First-principles data

Formula	Space group	Case	experimental value	Theory	Remark	Highest optical phonon frequency at Γ [cm^-1]
GaAl3N4	P3m1, #156	-0.8% uniaxial strain along [0001]	-	DFT-LDA	without LO-TO splitting	829
Sb2Te3	R-3m, #166	-3% biaxial strain in the (0001) plane	unstrained Sb2Te3 (rhombohedral, R-3m): highest zone-centre phonon = 165 cm⁻¹ (Raman spectroscopy)	DFT-LDA	without LO-TO splitting	175
Cu3Au-type Ni3Mn	-	-	-	MACE-MPA-0 (machine-learned potential)	without LO-TO splitting	264
CaCN2	R-3m, #166	-1% biaxial strain in the (0001) plane	unstrained CaCN2 (R-3m): highest zone-centre phonon = 2031 cm⁻¹ (powder, IR absorption)	DFT (PBEsol)	without LO-TO splitting	2081
RbYS2	R-3m, #166	-1% biaxial strain in the (11-20) plane	-	PET-OMAD-S (machine-learned potential)	without LO-TO splitting	269
Cu3Au-type PdCu3	-	-	-	MEAM (force field)	without LO-TO splitting	212
zinc-blende GaSb	F-43m	-	highest zone-centre phonon = 225.6 cm⁻¹ (zinc blende, Raman scattering)	DFT (PBE)	without LO-TO splitting	209
ScPb2SbO6	Fm-3m, #225	-	-	AM05	without LO-TO splitting	803
Ge3Sn	P3m1, #156	-	-	GFN1-xTB (tight binding)	without LO-TO splitting	239
PdHfO3	R-3, #148	-	-	PET-OMat-S (machine-learned potential)	without LO-TO splitting	627
WVS4	-	two-dimensional structure, +0.8% biaxial strain in its plane	-	SevenNet-0 (machine-learned potential)	without LO-TO splitting	390
ScSbSeTe2	-	sheet	-	vdW-DF-cx	without LO-TO splitting	244